DFT results

tetragonal KF2 [I4/mmm] by r2SCAN+rVV10 → bulk modulus B0 26 GPa
monoclinic NiCuNa2F6 [P2_1/c] by r2SCAN+U → ρ_calc 4.10 g/cc, decomposition energy ΔEd (compound minus competing phases) 3 meV atom⁻¹
rhombohedral SnTi2B [R-3m] by r²SCAN → ρ_calc 6.12 g/cc, cohesive energy of the solid 5.21 eV atom⁻¹, total DOS at the Fermi energy 0.62 per eV per atom
orthorhombic NaRb5Se3 [Amm2] by G0W0@r2SCAN → calculated smallest vertical QP gap minus fundamental QP gap (G₀W₀ without e–h interaction) 0.00 eV
cubic PdMgH6 [Fm-3m] by HSE06 → calculated Eg (direct) 3.51 eV
trigonal TaScBa2Se6 [P-3m1] by r2SCAN+rVV10 → ρ_calc 5.92 g/cc, decomposition energy ΔEd (compound minus competing phases) 44 meV atom⁻¹, cohesive energy of the solid 5.07 eV atom⁻¹, total DOS at the Fermi energy 0.05 per eV per atom
monoclinic Ta2Mn2O9 [C2/m] by r2SCAN+U (remark: the magnetic order is undecided) → max. atomic moment 2.59 μB, magnetization 0.50 T, energy of the lowest non-ferromagnetic order relative to the ferromagnetic state 0.0 meV per magnetic atom
tetragonal HgCs2O2 [I4/mmm] by PBE → calculated bandgap 2.18 eV
trigonal Cd2SrSb2 [P-3m1] by PBE → calculated bandgap 0.00 eV
9R-barium manganite by r²SCAN → atomic volume 12.9 Å³/atom; vs experiment: volume 12.93 Å³/atom (diffraction)
rhombohedral EuB3O6 [R3] by r²SCAN → bulk modulus B0 162 GPa
BiCmBr6 [R3] by HSE06+D3 → max. atomic moment 6.77 μB, magnetization 0.30 T, energy of the lowest non-ferromagnetic order relative to the ferromagnetic state 0.0 meV per magnetic atom
triclinic PdTlSb2O8 [P-1] by r²SCAN → atomic volume 12.2 Å³/atom
pyrochlore iron trifluoride by r²SCAN → net spin moment 0.00 μ_B/atom
hematite (iron(III) oxide) by r2SCAN+U+rVV10 → atomic volume 10.1 Å³/atom; vs experiment: volume 10.06 Å³/atom (diffraction)
monoclinic Li2SiS3 [Cc] by PBEsol → net spin moment 0.00 μ_B/atom
monoclinic Fe2LiO3 [C2/m] by r2SCAN+U → net spin moment 0.00 μ_B/atom
cubic Pd7Li [Fm-3m] by PBE → atomic volume 15.0 Å³/atom
orthorhombic FeLuB4 [Cmmm] by r²SCAN → ρ_calc 8.30 g/cc, decomposition energy ΔEd (compound minus competing phases) -46 meV atom⁻¹, cohesive energy of the solid 6.24 eV atom⁻¹, total DOS at the Fermi energy 0.20 per eV per atom
orthorhombic Ba2RbCsSb2 [Pmn2_1] by r2SCAN+rVV10 → net spin moment 0.00 μ_B/atom
orthorhombic MnNiZnO4 [Imma] by r²SCAN → calculated Eg (direct) 0.65 eV
orthorhombic VCr2O6 [Cmcm] by r2SCAN+U → atomic volume 11.4 Å³/atom
cubic PtCo3N [Pm-3m] by r²SCAN → E_f -0.04 eV atom⁻¹
tetragonal MgNa2F4 [I4/mmm] by HSE06 → calculated bandgap 8.23 eV
MgAlSi [Pnma] by r²SCAN → ρ_calc 2.51 g/cc, decomposition energy ΔEd (compound minus competing phases) 77 meV atom⁻¹, cohesive energy of the solid 3.35 eV atom⁻¹, total DOS at the Fermi energy 0.24 per eV per atom
monoclinic monocalcium aluminate (CaAl2O4) [P2_1/m], compare: mixture by LDA against the same mixture → LDA energy relative to the mixture of competing phases -65 meV atom⁻¹
rhombohedral Cd4CsAs3 [R-3m] by HSE06 → net spin moment 0.00 μ_B/atom
rhombohedral GaScMgO4 [R3m] by r²SCAN → ρ_calc 4.29 g/cc, decomposition energy ΔEd (compound minus competing phases) 47 meV atom⁻¹, cohesive energy of the solid 5.80 eV atom⁻¹
monoclinic CrFe2CuS5 [Pm] by r²SCAN → ρ_calc 3.82 g/cc, decomposition energy ΔEd (compound minus competing phases) 73 meV atom⁻¹, cohesive energy of the solid 4.12 eV atom⁻¹, total DOS at the Fermi energy 0.24 per eV per atom
triclinic TlCs3TeS [P-1] by PBE → ρ_calc 4.45 g/cc, decomposition energy ΔEd (compound minus competing phases) -3 meV atom⁻¹, cohesive energy of the solid 2.47 eV atom⁻¹
orthorhombic lithium iron(II) chloride (Li2FeCl4) [Imma] by r²SCAN → E_f -1.66 eV atom⁻¹
hexagonal W2V2GeC3 [P-6m2], spin-restricted by r²SCAN → E_f -0.24 eV atom⁻¹